First-principles data

At the r2SCAN meta-GGA level, MgSiO3 post-perovskite [Cmcm] (pressurized to 4.5 GPa) shows a spectral reflectance at 589 nm of 7.542 %, a real refractive index (589 nm) of 1.757, an extinction coefficient κ (λ = 589 nm) of 0.000, a real refractive index (193 nm) of 1.968 and an extinction coefficient κ (λ = 193 nm) of 0.031. When MgSiO3 (phase not stated) at ambient pressure is measured, the refractive index is 1.65 (at 589 nm).
According to r2SCAN+rVV10, La3Co2O7 [I4/mmm] (remark: doubtful) has a magnetic moment per atom of 0.08 Bohr magnetons per atom.
At the DFT (PBEsol) level, monoclinic InGaAl3Sb5 [Cm] shows a mean atomic volume of 30.2 Å³/atom.
According to r2SCAN+rVV10, monoclinic CoGe has a mean atomic volume of 12.8 Å³/atom.
At the DFT (PBEsol) level, rhombohedral Ba2PtNi3 [R-3m] shows a mean atomic volume of 18.0 Å³/atom.
At the PET-OMat-S (machine-learned potential) level, tetragonal RuTiTaO6 [P42nm] ((001)-plane biaxial strain: -1.5%, cell clamped out of plane) shows a strain energy of 7.838 meV atom⁻¹ and a direction-averaged in-plane stress σip (positive for tension) of -7.832 GPa.
According to GLLB-SC, a sheet of InSiTe3 (ε_biax = -1.5% in plane) (remark: doubtful) has a direction-averaged hole mass mh (harmonic mean) of 0.333 m_e.
At the rVV10 level, orthorhombic NbMoWReSe8 [Pmm2] (under biaxial strain of -0.75% in the (010) plane) shows a mean atomic volume of 21.2 Å³/atom.
According to rev-vdW-DF2, alpha-SeO2 has a GH of 8.87 GPa, an isotropic Young's modulus in the Voigt–Reuss–Hill (VRH) scheme of 24.06 GPa, a single-crystal elastic constant C11 of 35.93 GPa, a single-crystal elastic constant C12 of 24.20 GPa and a single-crystal elastic constant C13 of 5.07 GPa.
According to r2SCAN meta-GGA, tetragonal MgSbAlTe4 [I-4] has a theoretical density of 4.572 g/cm^3, an average nearest-neighbor distance ⟨dNN⟩ of 2.719 Å, a unit-cell parameter a of 6.246 Å, a c-axis length of 12.72 Å and a ⟨dNN⟩ (Sb site, 4-fold coordination) of 2.998 Å.
According to HSE06 hybrid DFT, tetragonal Cr2B [I4/mcm] (pressurized to 4.5 GPa) has a calculated band gap of 0.00 eV. In experiments on Cr2B (tetragonal, I4/mcm) at ambient pressure, the band gap is 0 eV (metallic, no gap).
According to HSE06+D3, orthorhombic AgC6F5 [Cmcm] has a unit-cell parameter a of 10.04 Å, a lattice parameter b of 11.34 Å, a c-axis length of 5.665 Å, a theoretical density of 2.833 g/cm^3 and an average nearest-neighbor distance ⟨dNN⟩ of 1.415 Å. Experimentally, it has a = 9.87, b = 11.4, c = 5.612 Å (173 K, diffraction, on the paper's own axes).
At the WC level, rhombohedral Pb4CdSe2Te3 [R3m] shows a conduction-band effective mass of 0.16 m_e.
At the r2SCAN meta-GGA level, rhombohedral La2GaTe [R-3m] shows a DOS near EF (about ±0.2 eV) of 0.611 states/eV per atom, an average Fermi velocity of 3.672 10⁵ m/s, a GH of 22.08 GPa, an isotropic Young's modulus in the Voigt–Reuss–Hill (VRH) scheme of 58.03 GPa, an E − E(Cmcm) of 65.14 meV atom⁻¹ and a ν_VRH of 0.314.
According to PET-OMat-S (machine-learned potential), monoclinic Mg2HgSe2Te [Cm] has a GH of 13.93 GPa, an isotropic Young's modulus in the Voigt–Reuss–Hill (VRH) scheme of 37.43 GPa, a ν_VRH of 0.343, a vL (polycrystal) of 3.464 km s⁻¹, a polycrystalline shear wave velocity of 1.692 km s⁻¹ and a θD from the mean sound velocity of 181.3 K.
At the DFT (PBEsol) level, Mn3Sn [Pm-3n] (remark: not the ground state) shows a formation energy from the elements of 0.25 eV per atom.
At the PBEsol+DMFT level, monoclinic Ti4Co2AuIn4 [P2/m] shows a largest paramagnetic-state d-shell local moment at long times of 0.210 Bohr magnetons, a max. instantaneous d moment of 1.654 Bohr magnetons and a ratio of the quasiparticle effective mass to the band mass of 1.236.
According to vdW-DF2, orthorhombic Na2MgCl2Br2 [Cmmm] has a GH of 12.01 GPa, an isotropic Young's modulus in the Voigt–Reuss–Hill (VRH) scheme of 30.13 GPa, a ν_VRH of 0.254, a vL (polycrystal) of 3.677 km s⁻¹ and a polycrystalline shear wave velocity of 2.111 km s⁻¹.
According to AM05, tetragonal Ba2ZnF6 [I4/mmm] has a mean atomic volume of 14.8 Å³/atom.
According to DFT (PBEsol), monoclinic Fe3Ru5 [P2/m] has a mean atomic volume of 12.3 Å³/atom.
According to HSE06 hybrid DFT, triclinic CaMg2CdTe3Se [P1] has a total-energy difference E − E(ordered Immm) of -3.380 meV atom⁻¹.
At the DFT-LDA level, trigonal Ir2Co7Ni [P3m1] (pressurized to 5 GPa) shows a DOS near EF (about ±0.2 eV) of 1.164 states/eV per atom, a spin polarisation in the vicinity of the Fermi level of -8.57 % and a max. atomic spin moment ms of 1.594 Bohr magnetons.
At the PBEsol+U+SOC level, rhombohedral RbFeF6 [R-3m] (with the lattice vectors of RbRuF6) shows a max. atomic spin moment ms of 2.715 Bohr magnetons and a largest orbital moment magnitude on any atom of 0.004 Bohr magnetons.
At the r2SCAN meta-GGA level, monoclinic TiSeO5 [C2/c] shows a theoretical density of 3.642 g/cm^3, an average nearest-neighbor distance ⟨dNN⟩ of 1.704 Å, a unit-cell parameter a of 6.838 Å, a lattice parameter b of 8.537 Å, a c-axis length of 7.085 Å and a β angle of the conventional unit cell of 114.2 deg.
According to r2SCAN meta-GGA, rhombohedral BaCdS2O8 [R-3] (with the lattice vectors of BaMnS2O8) has an average nearest-neighbor distance ⟨dNN⟩ of 1.661 Å and a ⟨dNN⟩ (Cd site, 6-fold coordination) of 2.288 Å.
At the PET-OMat-S (machine-learned potential) level, La8As2Te4SeS [C2/m] shows a mean atomic volume of 31.1 Å³/atom.
According to DFT (PBEsol), tetragonal InSc4N5 [I4/m] has a lowest q = 0 optical phonon frequency ν_opt (minus sign if imaginary) of 166.0 cm⁻¹, a mean clamped-ion dielectric constant of 10.07 and a zero-frequency electronic refractive index (directional average) of 3.174.
At the DFT-LDA level, orthorhombic CSe2 [Pnma] shows a calculated Eg^dir of 2.482 eV.
At the PET-OMat-S (machine-learned potential) level, MgIrRhAl [F-43m] (+1% biaxial strain in the (001) plane) shows a mean atomic volume of 14.4 Å³/atom.
At the optPBE-vdW level, tetragonal Fe2AgAl3 [P4/mmm] shows a DOS near EF (about ±0.2 eV) of 0.809 states/eV per atom, a spin polarisation in the vicinity of the Fermi level of -47.86 % and a max. atomic spin moment ms of 0.369 Bohr magnetons.
According to r2SCAN+SOC, tetragonal ZrCu6Al [P4/mmm] has a mean atomic volume of 13.4 Å³/atom.
At the MACE-MPA-0 (machine-learned potential) level, monoclinic Co3NiAl2 [Cm] shows a bulk modulus B of 162 GPa.